Within r²SCAN, LaPd₂Cd₃ [P6/mmm, No. 191] is found to have a net moment of 0.00 μB/atom.

Within r2SCAN+U, BeV₂O₄ [P2₁/c, No. 14] is found to have a shear modulus of 108 GPa and a Young's modulus of 277 GPa.

Within r2SCAN+rVV10, rutile niobium(IV) oxide is found to have an energy of formation of -2.80 eV/atom. Experiment gives it a formation enthalpy of -797 kJ/mol (rutile type).

Within the Bethe-Salpeter equation (on r2SCAN's bands), Be₂B₃C₂N₇ [P1, No. 1] is found to have a binding energy of the lowest singlet exciton by the Bethe-Salpeter equation of 0.287 eV and a separation of the lowest singlet from the first that isn't dark of 95 meV.

Cu₂ZnTiSe₄ [P4̄2m, No. 111] was studied in r²SCAN, where its calculated band gap equals 1.10 eV.

Within a learned potential, harmonic, on a structure that the potential relaxed and DFT didn't, KBaGaIrO₆ [F4̄3m, No. 216] is found to have a lowest optical phonon at Γ (negative if imaginary) by a learned potential of 149 cm⁻¹, a highest phonon at Γ without the LO shift by a learned potential of 799 cm⁻¹, a lowest phonon among the waves that double the cell (negative if imaginary) by a learned potential of 92 cm⁻¹, a most imaginary phonon (negative, or 0 if there is none) by a learned potential of 0 cm⁻¹, a top of the phonon spectrum by a learned potential of 799 cm⁻¹ and a mean phonon frequency by a learned potential of 311 cm⁻¹.

monazite-type anhydrous calcium sulfate was studied in r2SCAN+rVV10, where its volume equals 11.7 Å³/atom. When CaSO4 (Cmcm) is measured, the volume is 12.73 Å³/atom (diffraction).

the (010) tristrontium uranate surface [P2₁/c, No. 14] was studied in r²SCAN, where its surface energy equals 1.05 J/m2.

Within r2SCAN+rVV10, Cs₂RbBiTe₃ [Pnma, No. 62] is found to have a volume of 49.8 Å³/atom.

Y₂Sn₃Te₆ [C2/m, No. 12] was studied in r2SCAN+rVV10, where its net moment equals 0.00 μB/atom.

Within Boltzmann equation in r2SCAN+U+rVV10, with Ge's mass set to 28.1, spinel nickel orthogermanate (temperature: 300, mass of: Ge, mass: 28.1) (remark: without scattering by spins) is found to have a lattice thermal conductivity along b at 300 K by the Boltzmann equation in r2SCAN+U, with one element's mass changed of 36.47 W/(m K) and a lattice thermal conductivity along c at 300 K by the Boltzmann equation in r2SCAN+U, with one element's mass changed of 36.47 W/(m K).

TlIn₂P₃S₁₂ [C2, No. 5] was studied in r2SCAN+rVV10, where its volume equals 24.2 Å³/atom.

Ni₂RhIr₂ [Cmcm, No. 63] was studied in r²SCAN, where its bulk modulus equals 274 GPa.

Within r²SCAN, CdV₄O₁₁ [C2/m, No. 12] is found to have a calculated band gap of 2.41 eV.

Within r²SCAN, Nb2InN [P63/mmc] is found to have a density of 8.40 g/cm³, an energy above competing phases of 116 meV/atom, a cohesive energy of 5.69 eV/atom and a states at Fermi level of 0.46 per eV per atom.

Within perturbation theory (r2SCAN), HgP₂ [Pna2₁, No. 33] (temperature: 600, bands: hse06, carriers: holes, doping: 19) is found to have an electronic permittivity, as AMSET was given it of 11.6.

alpha-PbF2 [Pnma] was studied in r2SCAN+rVV10, where its energy of formation equals -2.59 eV/atom. Measurements on it find a formation enthalpy of -664 kJ/mol (orthorhombic).

TaMoN [P4/nmm] was studied in GGA-PBEsol, where its phonon-limited resistivity at 300 K along the best direction, with spin-orbit coupling equals 8.34 μΩ cm, its ratio of the highest to the lowest resistivity by direction, with spin-orbit coupling equals 6.19, its phonon-limited resistivity at 77 K by Ziman's formula, with spin-orbit coupling equals 1.60 μΩ cm, its rise of the phonon-limited resistivity with temperature at 300 K, with spin-orbit coupling equals 0.387 % per K, its Drude lifetime of the electrons at 300 K, with spin-orbit coupling equals 13.8 fs and its plasma energy in PBEsol, with spin-orbit coupling equals 5.53 eV.

Sc₇TiNb₂N₁₀ [R3̄m, No. 166] was studied in r²SCAN, where its calculated band gap equals 0.00 eV.

CuCo₃O₇ [P1̄, No. 2] was studied in r²SCAN, where its energy of formation equals -1.01 eV/atom.

Within r²SCAN, ordered Hf₀.₅Zr₀.₅O₂ [P4̄m2, No. 115] is found to have a lattice thermal conductivity along a at 300 K by the Boltzmann equation in r2SCAN of 3.90 W/(m K), a lattice thermal conductivity along b at 300 K by the Boltzmann equation in r2SCAN of 3.90 W/(m K), a lattice thermal conductivity along c at 300 K by the Boltzmann equation in r2SCAN of 2.96 W/(m K), a free path beyond which half of the heat is carried at 300 K by the Boltzmann equation in r2SCAN of 1.5 nm, a mean lattice thermal conductivity with one isotope of each element at 300 K by the Boltzmann equation in r2SCAN of 3.59 W/(m K) and a share of the heat-carrying phonons' scattering that is by four-phonon collisions at 300 K by the Boltzmann equation in r2SCAN of 12.8 %.

Within Eliashberg theory (on r2SCAN's linear response, with PBEsol's spin-orbit correction), Li₃PtGe₂ [I4₁/amd, No. 141] (spin-orbit: if heavy) is found to have a coherence length without defects in r2SCAN, with any correction for spin-orbit coupling of 929 nm and a product of λ and the phonons' mean square energy in r2SCAN, with any correction for spin-orbit coupling of 216 meV².

Within r²SCAN, NbZn₂Ga [P4/mmm, No. 123] is found to have an energy of formation of -0.31 eV/atom.

zinc orthogermanate [P4₁22, No. 91] was studied in HSE06, where its energy of formation equals -1.65 eV/atom.

Within strained cells' levels (r2SCAN, without spin-orbit coupling), titanium(IV) oxide-II [Pbcn, No. 60] (temperature: 300, bands: hse06, carriers: holes, doping: 19) is found to have a holes' deformation potential of 2.3 eV.

PrB₂C₂ [P4/mbm, No. 127] was studied in r²SCAN, where its phonon-limited resistivity at 300 K along the best direction equals 14.90 μΩ cm, its ratio of the highest to the lowest resistivity by direction equals 1.24, its phonon-limited resistivity at 77 K by Ziman's formula in r2SCAN equals 1.41 μΩ cm, its rise of the phonon-limited resistivity with temperature at 300 K in r2SCAN equals 0.475 % per K, its Drude lifetime of the electrons at 300 K in r2SCAN equals 11.8 fs and its plasma energy in r2SCAN equals 5.10 eV.

NiZnAl₄ [R3̄m, No. 166] was studied in GGA-PBEsol, where its volume equals 16.0 Å³/atom.

Li₂NiIr₂Zn [Amm2, No. 38] was studied in r²SCAN, where its shear modulus equals 57 GPa and its Young's modulus equals 152 GPa.

Within r2SCAN, from the optical spectrum, KSnS2 [P63/mmc] (wavelength: 633, thickness: 10) is found to have a plasma energy of the free electrons of 2.86 eV.

CuAuAl₂Te₄ [I4̄2m, No. 121] was studied in DD-r2SCANH with spin-orbit coupling, where its excess of the least direct gap over the band gap by DD-r2SCANH equals 0.00 eV.

CuAuSiSe₃ [Cc, No. 9] was studied in r2SCAN+rVV10, where its energy of formation equals -0.27 eV/atom.

The (110) surface of CuBS2 [Pmc21] was studied in r²SCAN, where its ionization energy equals 5.33 eV.